Computed values

[MEAM (force field)] D03-ordered AlFe3, +1% biaxial strain in the (001) plane (remark: without LO-TO splitting): ω_max(Γ) = 341 cm⁻¹
[rVV10] AsSe2 (P21, no. 4): computed band gap = 0.5 eV
[BEEF-vdW] Ti3Ir2NiAl3 (P-62m): formation enthalpy = -0.8 eV per atom
[N12] Ca3NbVO8 (Cm): formation enthalpy = -2.8 eV per atom
[HSE06+BSE] TiZnF6 (Fm-3m, no. 225), -1.5% biaxial strain in the (001) plane: Eb (lowest direct exciton) = 2.468 eV, lowest bright exciton energy = 4.630 eV, n(589 nm) with excitonic effects = 1.607
[HISS] Cu3N (Pm-3m), +0.75% biaxial strain in the (001) plane: volume per atom = 14 A^3/atom; vs measured: unstrained Cu3N (Pm-3m): volume = 13.87 Å³/atom (diffraction)
[LDA] TaNaOCl4 (C2, no. 5), -0.8% biaxial strain in the (100) plane: ΔE vs. the undeformed cell = 1.607 meV atom⁻¹, mean in-plane stress σ∥ (positive = tensile) = -1.479 GPa
[r2SCAN+D3(BJ)] HfLa2MgO6 (R-3, no. 148), on the lattice of MgLa2GeO6: lowest zone-centre optic mode frequency (negative when imaginary) = -63.98 cm⁻¹, direction-averaged optical dielectric constant = 4.522, direction-averaged n(0) = 2.127, Δn (ne − no) = -0.087
[PET-MAD-S 1.6 (machine-learned potential)] PtPd (C2/m, no. 12) (remark: without LO-TO splitting): ω_max(Γ) = 206 cm⁻¹
[GGA-PBEsol] TlLiNa2I4 (Cmmm, no. 65), +1% biaxial strain in the (010) plane: computed band gap = 2.7 eV
[r²SCAN] GaAuSrN (P4/nmm, no. 129): volume per atom = 19 A^3/atom
[SG4] Ru2Ni (P-3m1, no. 164), on the lattice of NiCu2: (ρλ)_ab = 3.568 10⁻¹⁶ Ω m², c-axis resistivity–mean free path product = 4.545 10⁻¹⁶ Ω m²
[HISS] Rh4ZrMg3 (P4/mmm, no. 123): computed band gap = 0.0 eV
[r²SCAN] Mg4As2O (I4/mmm) (remark: without LO-TO splitting): ω_max(Γ) = 517 cm⁻¹
[HSE06+D3(BJ)] TaBrCl (P3m1, no. 156): elastic stiffness constant C44 = 6.56 GPa
[HSE06] InV6Sb (Pm-3, no. 200): formation enthalpy = -0.1 eV per atom
[r2SCANh] GaInAg2SSe3 (P1, no. 1): computed band gap = 1.4 eV
[GGA-PBEsol] LiYS2 (P2/m, no. 10): me* = 0.67 m_e
[GGA-PBEsol] GaCsAsH (P3m1, no. 156): me* = 0.08 m_e
[r²SCAN] Mg2CaH6 (P4/mmm, no. 123), +2.4% biaxial strain in the (110) plane (remark: without LO-TO splitting): ω_max(Γ) = 1642 cm⁻¹
[GGA-PBEsol] RbSi2N2I3 (Pmmn): lowest zone-centre optic mode frequency (negative when imaginary) = -124.9 cm⁻¹
[PBEsol+DMFT] Sn2Ti (I4/mcm, no. 140): largest persistent d-electron local moment in the paramagnet = 0.238 μB, largest instantaneous d-electron local moment = 1.674 μB, m*/m_band = 1.190
[PET-OMat-S (machine-learned potential)] Zr4InScN6 (C2/m, no. 12): bulk elastic modulus = 213 GPa
[HSE06] Hg3Cd2Te5 (R3m, no. 160), -2% biaxial strain in the (0001) plane: computed band gap = 0.4 eV